formula  space group  case  method  result  observed
CuCo₂O₃(OH)  No. 11  (001) surface plane, spin polarisation off  r2SCAN+U  ionisation energy 4.57 eV  -
Ba₄Au₂Br  No. 166  -  r2SCAN+rVV10  bulk elastic modulus 17 GPa  -
trivanadium tetrasulfide  No. 12  -  DFT (r2SCAN)  maximum on-site magnetic moment 1.84 μ_B; saturation magnetic polarisation J_s 0.00 T; Fermi-level spin polarization magnitude 0.00 %; energy change from FM to the most stable non-FM ordering -106.9 meV per magnetic atom  -
La₂Pt₂O₅  No. 84  substitutional N impurity at the O site (N_O)  r2SCAN, against HSE06's band edges  donor energy level below the bottom of the conduction band 2.75 eV; dopant acceptor level above the VBM 1.52 eV; distance of the deepest charge transition level from the closer band edge 1.52 eV  -
SrY₂Al₂Ge₂Te₃  No. 160  -  DFT (r2SCAN)  shear modulus G 17 GPa; elastic modulus 42 GPa  -
rutile-type silicon(IV) oxide  -  (100) surface plane  DFT (r2SCAN)  ionisation energy 8.92 eV  SiO2 (amorphous): ionisation energy 9.4 eV
Ag₃VS₄  No. 26  -  r2SCAN+rVV10  theoretical density 4.81 g cm⁻³; energy relative to competing phases 6 meV per atom; cohesive energy (E_coh) 3.81 eV/atom  -
BaSrZrNbO₆  No. 147  -  DFT (r2SCAN)  atomic volume 14.7 Å³ per atom  -
La4Cu2O4(SO4)Se2  Ccce  -  DFT (r2SCAN)  theoretical minimum direct band gap 2.03 eV  -
bismuth disulfide  No. 14  -  r2SCAN+rVV10  theoretical minimum direct band gap 1.33 eV  -
dialuminum tritelluride  No. 9  (201) surface plane  r2SCAN+rVV10  γ_surf 0.44 J/m2  -
MoOsB4  Pnma  -  DFT (r2SCAN)  atomic volume 9.2 Å³ per atom  -
P₂Te₃  No. 14  -  hybrid DFT (HSE06)  theoretical minimum direct band gap 1.65 eV; theoretical E_gap with SO coupling 1.46 eV  -
neodymium ditelluride  No. 129  -  r2SCAN+rVV10  atomic volume 30.6 Å³ per atom  volume 29.30 Å³/atom (diffraction)
rutile titanium(IV) oxide  -  (100) surface plane  the study of adsorption in HSE06+D4 (starting from r2SCAN's structures)  energy of adsorption of NH₃ from the D4-corrected HSE06 hybrid functional -1.28 eV  -
In₂Zr₉N₈  No. 164  -  DFT (r2SCAN)  Wulff-shape surface energy Σγ_hkl A_hkl/ΣA_hkl 0.98 J/m2; Wulff area ratio A_{hkl}/A_total for the dominant form 62 %; flatness of the equilibrium crystal shape 3.25; Wulff shape elongation 1; ECS sphericity 0.72; formation energy at a particle size of 5 nm -1.524 eV/atom  -